Calculated properties

r2SCAN+U run on Ba3Fe2O6 (I4/mmm) finished: maximum local magnetic moment = 3.72 μB, spontaneous magnetization = 0.00 T, energy of the lowest non-ferromagnetic order relative to the ferromagnetic state = -168 meV per magnetic atom
r2SCAN+U run on Cu3SrGe4O12 (Im-3, No. 204) finished: maximum local magnetic moment = 0.71 μB, spontaneous magnetization = 0.18 T, energy of the lowest non-ferromagnetic order relative to the ferromagnetic state = 1 meV per magnetic atom
r2SCAN meta-GGA run on AlPu2Si2 (Immm, No. 71) (remark: the magnetic order is undecided) finished: maximum local magnetic moment = 4.90 μB, spontaneous magnetization = 1.24 T, magnitude of the spin polarisation of the Fermi-level density of states = 44 %
r2SCAN meta-GGA run on VHfO4 (P2/c, No. 13) (remark: the magnetic order is undecided) finished: maximum local magnetic moment = 0.76 μB, spontaneous magnetization = 0.00 T, energy of the lowest non-ferromagnetic order relative to the ferromagnetic state = -1 meV per magnetic atom
r2SCAN meta-GGA run on Ho4BS3 (R-3m, No. 166) (remark: 4f moments left out; the magnetic order is undecided) finished: maximum local magnetic moment = 0.35 μB, spontaneous magnetization = 0.04 T, magnitude of the spin polarisation of the Fermi-level density of states = 34 %, energy of the lowest non-ferromagnetic order relative to the ferromagnetic state = 0.0 meV per magnetic atom
r2SCAN+U run on Ni2AuTeO6 (P1) finished: maximum local magnetic moment = 1.69 μB, spontaneous magnetization = 0.00 T, energy of the lowest non-ferromagnetic order relative to the ferromagnetic state = -21 meV per magnetic atom
r2SCAN meta-GGA run on R-phase bismuth iron oxide finished: maximum local magnetic moment = 3.75 μB, spontaneous magnetization = 0.00 T, energy of the lowest non-ferromagnetic order relative to the ferromagnetic state = -280 meV per magnetic atom [expt.: ordered moment 3.9 μB (for Fe, give or take 0.2, including the spin that spreads onto neighbouring oxygen, at 5 K, by inelastic neutron scattering, on a single crystal); BiFeO3 (R3c): saturation magnetisation 0.01488 T (film, 298 K, weak ferromagnetism, maximum field 2387 kA/m)]
r2SCAN+rVV10 run on Ba4KO5 (I4/m, No. 87) (remark: the magnetic order is undecided) finished: maximum local magnetic moment = 0.30 μB, spontaneous magnetization = 0.06 T, magnitude of the spin polarisation of the Fermi-level density of states = 100 %, energy of the lowest non-ferromagnetic order relative to the ferromagnetic state = 1 meV per magnetic atom
r2SCAN+U+rVV10 run on LiMo2O4 (Imma) finished: maximum local magnetic moment = 1.66 μB, spontaneous magnetization = 0.00 T, energy of the lowest non-ferromagnetic order relative to the ferromagnetic state = -116 meV per magnetic atom
r2SCAN meta-GGA run on Ru2Ra3O9 (R-3c, No. 167) finished: maximum local magnetic moment = 0.94 μB, spontaneous magnetization = 0.22 T, energy of the lowest non-ferromagnetic order relative to the ferromagnetic state = 10 meV per magnetic atom
r2SCAN meta-GGA run on Ba5Pa3O12 (P-62m) (remark: the magnetic order is undecided) finished: maximum local magnetic moment = 0.24 μB, spontaneous magnetization = 0.03 T, magnitude of the spin polarisation of the Fermi-level density of states = 100 %, energy of the lowest non-ferromagnetic order relative to the ferromagnetic state = 0.0 meV per magnetic atom
r2SCAN meta-GGA run on Mn3Nd2Sb4S12 (P-1, No. 2) (remark: 4f moments left out) finished: maximum local magnetic moment = 4.25 μB, spontaneous magnetization = 0.00 T, energy of the lowest non-ferromagnetic order relative to the ferromagnetic state = -38 meV per magnetic atom
r2SCAN meta-GGA run on BiMnO3 (Pnma) finished: maximum local magnetic moment = 3.43 μB, spontaneous magnetization = 0.79 T, magnitude of the spin polarisation of the Fermi-level density of states = 100 %, energy of the lowest non-ferromagnetic order relative to the ferromagnetic state = 26 meV per magnetic atom [expt.: BiMnO3 (monoclinic perovskite, C2): ordered moment 3.2 μB (for Mn, 20 K, neutron powder diffraction); BiMnO3 (phase not stated): saturation moment per atom 0.72 μB (polycrystal, bulk)]
r2SCAN+U run on pyrophanite (manganese metatitanate) finished: maximum local magnetic moment = 4.16 μB, spontaneous magnetization = 0.00 T, energy of the lowest non-ferromagnetic order relative to the ferromagnetic state = -29 meV per magnetic atom [expt.: ordered moment 4.55 μB (trigonal, for Mn, 4.2 K)]
r2SCAN meta-GGA run on KBa12Ag5 (Immm) (remark: the magnetic order is undecided) finished: maximum local magnetic moment = 0.03 μB, spontaneous magnetization = 0.02 T, magnitude of the spin polarisation of the Fermi-level density of states = 3 %
r2SCAN meta-GGA run on CaGd4ON4 (I4/m) finished: maximum local magnetic moment = 6.91 μB, spontaneous magnetization = 2.15 T, energy of the lowest non-ferromagnetic order relative to the ferromagnetic state = 2 meV per magnetic atom
r2SCAN meta-GGA run on IrCa3NaO6 (R-3c, No. 167) finished: maximum local magnetic moment = 0.80 μB, spontaneous magnetization = 0.00 T
r2SCAN meta-GGA run on Fe3ScSi2 (Pmmn, No. 59) finished: maximum local magnetic moment = 2.77 μB, spontaneous magnetization = 0.75 T, magnitude of the spin polarisation of the Fermi-level density of states = 4 %
r2SCAN meta-GGA run on AlEuLaO4 (I4mm, No. 107) finished: maximum local magnetic moment = 6.61 μB, spontaneous magnetization = 0.00 T, energy of the lowest non-ferromagnetic order relative to the ferromagnetic state = -7 meV per magnetic atom
r2SCAN meta-GGA run on Sc2Y (R-3m, No. 166) finished: maximum local magnetic moment = 0.38 μB, spontaneous magnetization = 0.00 T, magnitude of the spin polarisation of the Fermi-level density of states = 0.00 %, energy of the lowest non-ferromagnetic order relative to the ferromagnetic state = -26 meV per magnetic atom
r2SCAN meta-GGA run on Ga2NiZr6 (P-62m, No. 189) finished: maximum local magnetic moment = 0.06 μB, spontaneous magnetization = 0.06 T, magnitude of the spin polarisation of the Fermi-level density of states = 22 %
r2SCAN meta-GGA run on distorted infinite-layer FeCaO2 finished: maximum local magnetic moment = 3.23 μB, spontaneous magnetization = 0.00 T, energy of the lowest non-ferromagnetic order relative to the ferromagnetic state = -102 meV per magnetic atom
r2SCAN meta-GGA run on Gd4AsSe3 (R-3m, No. 166) finished: maximum local magnetic moment = 7.07 μB, spontaneous magnetization = 0.00 T, magnitude of the spin polarisation of the Fermi-level density of states = 0.00 %, energy of the lowest non-ferromagnetic order relative to the ferromagnetic state = -38 meV per magnetic atom
HSE06 hybrid DFT run on monoclinic nickel tungsten oxide finished: maximum local magnetic moment = 1.72 μB, spontaneous magnetization = 0.00 T, energy of the lowest non-ferromagnetic order relative to the ferromagnetic state = -8 meV per magnetic atom [expt.: ordered moment 2.25 μB (single crystal, for Ni, single-crystal neutron diffraction)]
r2SCAN meta-GGA run on VCo4Ga3 (I4/mmm) (remark: the magnetic order is undecided) finished: maximum local magnetic moment = 1.05 μB, spontaneous magnetization = 0.00 T, magnitude of the spin polarisation of the Fermi-level density of states = 0.00 %, energy of the lowest non-ferromagnetic order relative to the ferromagnetic state = -3 meV per magnetic atom
r2SCAN meta-GGA run on Ni5ErH6 (P3m1, No. 156) (remark: 4f moments left out; the magnetic order is undecided) finished: maximum local magnetic moment = 0.22 μB, spontaneous magnetization = 0.09 T, magnitude of the spin polarisation of the Fermi-level density of states = 2 %, energy of the lowest non-ferromagnetic order relative to the ferromagnetic state = 1 meV per magnetic atom
r2SCAN+rVV10 run on Al8Fe3 (C2/c, No. 15) finished: maximum local magnetic moment = 1.13 μB, spontaneous magnetization = 0.00 T, magnitude of the spin polarisation of the Fermi-level density of states = 0.00 %, energy of the lowest non-ferromagnetic order relative to the ferromagnetic state = -26 meV per magnetic atom
r2SCAN meta-GGA run on Pd8Co3 (C2/m, No. 12) finished: maximum local magnetic moment = 2.29 μB, spontaneous magnetization = 0.68 T, magnitude of the spin polarisation of the Fermi-level density of states = 65 %, energy of the lowest non-ferromagnetic order relative to the ferromagnetic state = 25 meV per magnetic atom
r2SCAN meta-GGA run on Cu6Fe2SnS8 (P-4m2) finished: maximum local magnetic moment = 3.14 μB, spontaneous magnetization = 0.00 T, energy of the lowest non-ferromagnetic order relative to the ferromagnetic state = -215 meV per magnetic atom
r2SCAN+U run on β-copper(II) orthovanadate finished: maximum local magnetic moment = 0.71 μB, spontaneous magnetization = 0.00 T, energy of the lowest non-ferromagnetic order relative to the ferromagnetic state = -8 meV per magnetic atom
r2SCAN+rVV10 run on Bi3Ca6O (Cmc21, No. 36) (remark: the magnetic order is undecided) finished: maximum local magnetic moment = 0.03 μB, spontaneous magnetization = 0.02 T, magnitude of the spin polarisation of the Fermi-level density of states = 13 %
r2SCAN meta-GGA run on Sc2Fe2S5 (Cmc21, No. 36) finished: maximum local magnetic moment = 3.34 μB, spontaneous magnetization = 0.00 T, energy of the lowest non-ferromagnetic order relative to the ferromagnetic state = -36 meV per magnetic atom